In the lab, undoped LiTaO3 (R3c) shows a band gap of 4.71 eV (UV absorption edge).
Task: estimate the DFT (PBE) result for a neutral lithium-site vacancy in ferroelectric LiTaO3 (R3c) (40-atom cell).
Answer: theoretical largest spacing between adjacent energy levels near the Fermi level 3.463 eV and theoretical energy gap between occupied and unoccupied states 0.000 eV

Task: estimate the r2SCAN meta-GGA result for tin at the aluminum position in GaAlB4N6 (Cm) (1 in 6).
Answer: theoretical largest spacing between adjacent energy levels near the Fermi level 2.880 eV and theoretical energy gap between occupied and unoccupied states 0.608 eV

Q: What does r2SCAN meta-GGA give for Mg2AsI (P3m1) (under -0.75% of biaxial strain in the (0001) plane (on the ordered crystal's own axes))?
A: The theoretical largest spacing between adjacent energy levels near the Fermi level is 1.335 eV and the theoretical energy gap between occupied and unoccupied states is 1.335 eV.

Task: estimate the DFT-LDA result for a neutral selenium-site vacancy (site 3 of 3) in Ga4Se3S (P3m1) (under -2.4% of biaxial strain in the (0001) plane, 32-atom cell).
Answer: theoretical largest spacing between adjacent energy levels near the Fermi level 0.373 eV and theoretical energy gap between occupied and unoccupied states 0.373 eV

Task: estimate the r2SCAN meta-GGA result for NaCrO2 (C2/m).
Answer: theoretical largest spacing between adjacent energy levels near the Fermi level 2.616 eV and theoretical energy gap between occupied and unoccupied states 2.616 eV

Task: estimate the HSE06@PBE result for a neutral As vacancy (next to 1 Al and 3 B) in BAl3P2As2 (P3m1) (32-atom cell).
Answer: theoretical largest spacing between adjacent energy levels near the Fermi level 0.849 eV, theoretical energy gap between occupied and unoccupied states 0.849 eV, total magnetization of the cell 1 μ_B and maximum site-projected spin moment 0.179 μ_B

Task: estimate the rev-vdW-DF2 result for WMo3S7Se (P3m1).
Answer: theoretical largest spacing between adjacent energy levels near the Fermi level 0.604 eV and theoretical energy gap between occupied and unoccupied states 0.604 eV

Task: estimate the r²SCAN+rVV10 result for half-Heusler ZrPtSn.
Answer: theoretical largest spacing between adjacent energy levels near the Fermi level 1.125 eV and theoretical energy gap between occupied and unoccupied states 1.125 eV

Q: What does HSE06@PBE give for cesium at the potassium position in K3B2Nb3O12 (P31m) (1 in 6)?
A: The theoretical largest spacing between adjacent energy levels near the Fermi level is 4.500 eV and the theoretical energy gap between occupied and unoccupied states is 4.500 eV.

Q: What does r2SCAN meta-GGA give for Sr2CaO3 (P-3m1) (under -2.4% of biaxial strain in the (0001) plane ({111} on the underlying cubic axes))?
A: The theoretical largest spacing between adjacent energy levels near the Fermi level is 3.766 eV and the theoretical energy gap between occupied and unoccupied states is 3.766 eV.

Q: What does DFT-LDA give for carbon at the nitrogen position (next to 4 Ge) in SnGe5N8 (R-3m) (1 in 16)?
A: The theoretical largest spacing between adjacent energy levels near the Fermi level is 1.026 eV and the theoretical energy gap between occupied and unoccupied states is 0.000 eV.

Q: What does HSE06 hybrid DFT give for a neutral Te vacancy in In4TeSeS2 (P3m1) (32-atom cell)?
A: The theoretical largest spacing between adjacent energy levels near the Fermi level is 0.920 eV and the theoretical energy gap between occupied and unoccupied states is 0.920 eV.

Task: estimate the DFT (PBE) result for molybdenum at the niobium position in Li2NbBiO6 (R3) (1 in 4) (remark: doubtful: the moment doesn't fit the electron count, so bands are partly filled on this k-mesh).
Answer: theoretical largest spacing between adjacent energy levels near the Fermi level 1.294 eV and theoretical energy gap between occupied and unoccupied states 0.000 eV

Task: estimate the revTPSS result for Sn substituting for Ge in NaLiGeTeO6 (R3) (1 in 4).
Answer: theoretical largest spacing between adjacent energy levels near the Fermi level 3.332 eV and theoretical energy gap between occupied and unoccupied states 3.332 eV

Task: estimate the PBE+U result for delafossite CuAlO2 (R-3m).
Answer: theoretical largest spacing between adjacent energy levels near the Fermi level 2.157 eV and theoretical energy gap between occupied and unoccupied states 2.157 eV

Measurements on SiSe2 (phase not stated) find a band gap of 2.4 eV.
Q: What does HSE06 hybrid DFT give for SiSe2 (Ibam)?
A: The theoretical largest spacing between adjacent energy levels near the Fermi level is 2.404 eV and the theoretical energy gap between occupied and unoccupied states is 2.404 eV.

When GaS (3-layer polytype, R-3m) is measured, the band gap is 2.55 eV (film, room-temperature photoluminescence).
Q: What does PBE+D3(BJ) give for In substituting for Ga in GaS (R-3m) (1 in 14)?
A: The theoretical largest spacing between adjacent energy levels near the Fermi level is 1.361 eV and the theoretical energy gap between occupied and unoccupied states is 1.361 eV.

As measured, GaAl2N3 (alloy, P63mc) has a band gap of 4.87 eV (film, optical transmittance and reflectance).
Task: estimate the HSE06 hybrid DFT result for GaAl2N3 (Cmc2_1).
Answer: theoretical largest spacing between adjacent energy levels near the Fermi level 4.620 eV and theoretical energy gap between occupied and unoccupied states 4.620 eV

In the lab, undoped ZrO2 (phase not stated) shows a band gap of 5.8 eV.
Q: What does HSE06 hybrid DFT give for bismuth at the zirconium position in ZrO2 (Ccce) (under +2% of biaxial strain in the (110) plane, 1 in 8)?
A: The theoretical largest spacing between adjacent energy levels near the Fermi level is 3.505 eV, the theoretical energy gap between occupied and unoccupied states is 1.069 eV, the total magnetization of the cell is 1 μ_B and the maximum site-projected spin moment is 0.204 μ_B.

When Cd0.8Zn0.2Te (alloy, F-43m) is measured, the optical gap is 1.57 eV (300 K, transmission cut-on energy, optical transmission).
Q: What does HSE06@PBE give for Cd4ZnTe5 (Cm)?
A: The theoretical largest spacing between adjacent energy levels near the Fermi level is 1.347 eV and the theoretical energy gap between occupied and unoccupied states is 1.347 eV.

Measurements on undoped Cr2S3 (R-3) find a band gap of 0.98 eV (powder, UV-Vis absorption).
Task: estimate the MS2 result for bromine at the sulfur position in rhombohedral Cr2S3 (1 in 18).
Answer: theoretical largest spacing between adjacent energy levels near the Fermi level 0.790 eV and theoretical energy gap between occupied and unoccupied states 0.053 eV

Task: estimate the PBE0 result for a neutral Cu interstitial in ZnHfSb2 (R3m) (28-atom cell).
Answer: theoretical largest spacing between adjacent energy levels near the Fermi level 1.312 eV, theoretical energy gap between occupied and unoccupied states 1.312 eV and maximum site-projected spin moment 0.299 μ_B

Q: What does HSE06 hybrid DFT give for Hf3TiO8 (Fmm2)?
A: The theoretical largest spacing between adjacent energy levels near the Fermi level is 5.051 eV and the theoretical energy gap between occupied and unoccupied states is 5.051 eV.

Task: estimate the vdW-DF-cx result for aluminum at the silicon position in Hg2SiO4 (Fddd) (1 in 4).
Answer: theoretical largest spacing between adjacent energy levels near the Fermi level 1.121 eV and theoretical energy gap between occupied and unoccupied states 0.000 eV

When undoped Si3N4 (amorphous) is measured, the band gap is 5.0 eV (stoichiometric).
Task: estimate the rSCAN result for a neutral Si-on-N antisite in willemite-II Si3N4 (I-43d) (28-atom cell).
Answer: theoretical largest spacing between adjacent energy levels near the Fermi level 1.777 eV and theoretical energy gap between occupied and unoccupied states 0.893 eV

Task: estimate the r²SCAN+D3(BJ) result for a neutral O interstitial in GaAl5N6 (P31m) (36-atom cell).
Answer: theoretical largest spacing between adjacent energy levels near the Fermi level 4.241 eV and theoretical energy gap between occupied and unoccupied states 4.241 eV

In experiments on undoped SiO2 (quartz, P3121), the band gap is 9.0 eV (approximate).
Task: estimate the r2SCAN meta-GGA result for boron at the silicon position in low quartz (SiO2) (16.7% B).
Answer: theoretical largest spacing between adjacent energy levels near the Fermi level 5.972 eV and theoretical energy gap between occupied and unoccupied states 0.000 eV

Q: What does HSE06 hybrid DFT give for Sn2S3Se (P3m1) (under +1% of biaxial strain in the (0001) plane)?
A: The theoretical largest spacing between adjacent energy levels near the Fermi level is 1.413 eV and the theoretical energy gap between occupied and unoccupied states is 1.413 eV.

Task: estimate the DFT-LDA result for selenium at the chlorine position in SiPCl (P1) (1 in 10).
Answer: theoretical largest spacing between adjacent energy levels near the Fermi level 0.269 eV and theoretical energy gap between occupied and unoccupied states 0.000 eV

As measured, GaP (F-43m) has a band gap of 2.3 eV (zinc-blende, indirect).
Task: estimate the r²SCAN+rVV10 result for zinc-blende GaP.
Answer: theoretical largest spacing between adjacent energy levels near the Fermi level 1.781 eV and theoretical energy gap between occupied and unoccupied states 1.781 eV

Measurements on undoped LuPO4 (I41/amd) find an optical gap of 8.6 eV (host exciton creation energy).
Task: estimate the DFT (PBEsol) result for a neutral Lu vacancy in zircon-type LuPO4 (I41/amd) (36-atom cell).
Answer: theoretical largest spacing between adjacent energy levels near the Fermi level 5.814 eV and theoretical energy gap between occupied and unoccupied states 0.000 eV

Q: What does r2SCAN meta-GGA give for La2TaNbO8 (P2)?
A: The theoretical largest spacing between adjacent energy levels near the Fermi level is 3.955 eV and the theoretical energy gap between occupied and unoccupied states is 3.955 eV.